Computed values

1. Zr₂ON₂ [No. 12]: r2SCAN meta-GGA m*_DOS (electrons) 1.1 m₀, effective density of states at the conduction band edge at 300 K 2.8e+19 cm^-3, energy of the next conduction band above the lowest one 1.16 eV, hole mass 1.4 m₀, hole density-of-states effective mass 4.2 m₀, valence-band effective DOS at 300 K 2.2e+20 cm^-3
2. LiTiNiAl [F-43m]: r2SCAN meta-GGA average Bader volume per Li atom 2.9 Å^3, average Bader volume per Ti atom 11.5 Å^3, average Bader volume per Ni atom 25.0 Å^3, average Bader volume per Al atom 11.9 Å^3
3. AlCuAc₂O₆ [No. 123]: r2SCAN meta-GGA average copper spin moment with its induced spin polarisation included 1.19 μB
4. Y3Au7Ge4 [C2/m]: r2SCAN meta-GGA per-atom electron population of the occupied Y(4d) states 2.1, DOS-weighted average of E − E_F over occupied Y 4d states -2.94 eV, per-atom electron population of the occupied Au(5d) states 9.6, DOS-weighted average of E − E_F over occupied Au 5d states -5.12 eV, per-atom electron population of the occupied Ge(4s) states 1.5, DOS-weighted average of E − E_F over occupied Ge 4s states -9.07 eV
5. Cs₅SbS₄Br₂ [No. 38]: r²SCAN+rVV10 shifted to the HSE06 gap n_∞ 1.79, high-frequency dielectric constant ε_∞ 3.21, n at 589 nm 1.84, long-wavelength refractive-index anisotropy 0.021, birefringence at 589 nm 0.023, Abbe number 21
6. La4RuSn3 [Pmm2]: r2SCAN meta-GGA formation energy per atom -0.7 eV/atom
7. Ga₂V₈P [No. 12]: r2SCAN meta-GGA plasma frequency ω_p 1.85 eV, RMS Fermi velocity 1.57 ×10⁵ m/s, ρ_0λ product 24.2 ×10⁻¹⁶ Ω m², ω_p,min 1.20 eV, ħω_p (max) 2.37 eV, product of bulk resistivity and mean free path (ρ_0λ) along the optimal axis 15.1 ×10⁻¹⁶ Ω m²
8. Ir₃HfB₄ [No. 176]: r2SCAN meta-GGA mean atoms-in-molecules (AIM) charge on Hf 1.97 e, mean atoms-in-molecules (AIM) charge on Ir -0.69 e, mean atoms-in-molecules (AIM) charge on B 0.03 e
9. GaZn₂Ag₂ [No. 15]: r2SCAN meta-GGA real part of the relative permittivity at 633 nm -12, imaginary part of the dielectric constant at a wavelength of 633 nm 27
10. RbMnP2S7 [C2]: HSE06 hybrid DFT computed minimum direct band gap 0.89 eV
11. Cr₂NaCs₃Br₉ [No. 164]: r²SCAN+U+rVV10 conduction-band effective mass 0.50 m₀
12. NpZnSr₂O₆ [No. 12]: r²SCAN shifted to the HSE06 gap E_onset (direct absorption, α = 1/μm) 4.17 eV, computed offset of the absorption onset above the band gap 0.40 eV, E_onset (direct absorption, α = 10/μm) 4.57 eV, direct absorption coefficient at 589 nm 0.00 per μm, ideal solar cell efficiency for a 0.5 μm thick absorber with direct absorption only 0.0 %
13. Fe₂MgAsO₄ [No. 15]: r²SCAN+U density of states at the Fermi level 0.017 per eV per atom
14. Cs3Yb(SO4)3 [Cc]: r2SCAN meta-GGA atomic volume 19 Å^3/atom [experiment: Cs3Yb(SO4)3 (R3c): volume 18.53 Å³/atom (diffraction)]
15. GaNi₃Ca₄ [No. 25]: r2SCAN meta-GGA density of states at the Fermi level 0.60 per eV per atom
16. Al₂Mo₃Si₄ [No. 5]: r2SCAN meta-GGA plasma frequency ω_p 2.64 eV, RMS Fermi velocity 2.66 ×10⁵ m/s, ρ_0λ product 22.3 ×10⁻¹⁶ Ω m², ω_p,min 1.95 eV, ħω_p (max) 3.51 eV, product of bulk resistivity and mean free path (ρ_0λ) along the optimal axis 14.4 ×10⁻¹⁶ Ω m²
17. ordered Sr₀.₅Ca₀.₅Cu₂Ge [No. 187]: r2SCAN meta-GGA density of states at the Fermi level 0.30 per eV per atom
18. SrLuAuSe3 [P21/m]: r²SCAN+rVV10 per-atom electron population of the occupied Lu(5d) states 2.0, per-atom electron population of the occupied Lu(4f) states 14, Lu 4f-band center vs. VBM (occupied states) -5.06 eV, per-atom electron population of the occupied Au(5d) states 9.7, Au 5d-band center vs. VBM (occupied states) -4.20 eV, per-atom electron population of the occupied Se(4p) states 4.9
19. GaNi₁₂Hf₃ [No. 123]: r2SCAN meta-GGA Hf 5d projected DOS at the Fermi level (states/eV per Hf atom) 0.11, Ni 3d projected DOS at the Fermi level (states/eV per Ni atom) 0.37, Ga 4s projected DOS at the Fermi level (states/eV per Ga atom) 0.028, Ga 4p projected DOS at the Fermi level (states/eV per Ga atom) 0.13
20. Na₂NiN₆H₁₄ [No. 87]: r²SCAN+rVV10 average Bader volume per Na atom 8.7 Å^3, average Bader volume per Ni atom 14.0 Å^3, average Bader volume per N atom 17.3 Å^3, average Bader volume per H atom 4.4 Å^3
21. ZnSr₂Ge₂OS₆ [No. 113]: r2SCAN meta-GGA conduction-band effective mass 0.32 m₀
22. RbBr₂Cl₄ [No. 122]: HSE06 hybrid DFT computed E_gap 0.0 eV
23. GaBi₃Sb₂O₁₁ [No. 7]: r2SCAN meta-GGA effective mass of holes in the b direction 6.1 m₀, effective mass of holes at 3° to the a-axis 6.7 m₀, m_h at 3° to the (001) plane normal 9.3 m₀
24. HfBa₂F₈ [No. 8]: HSE06 hybrid DFT computed minimum direct band gap 8.76 eV, computed E_gap with SO coupling 8.73 eV, computed E_g^dir (with SOC) 8.73 eV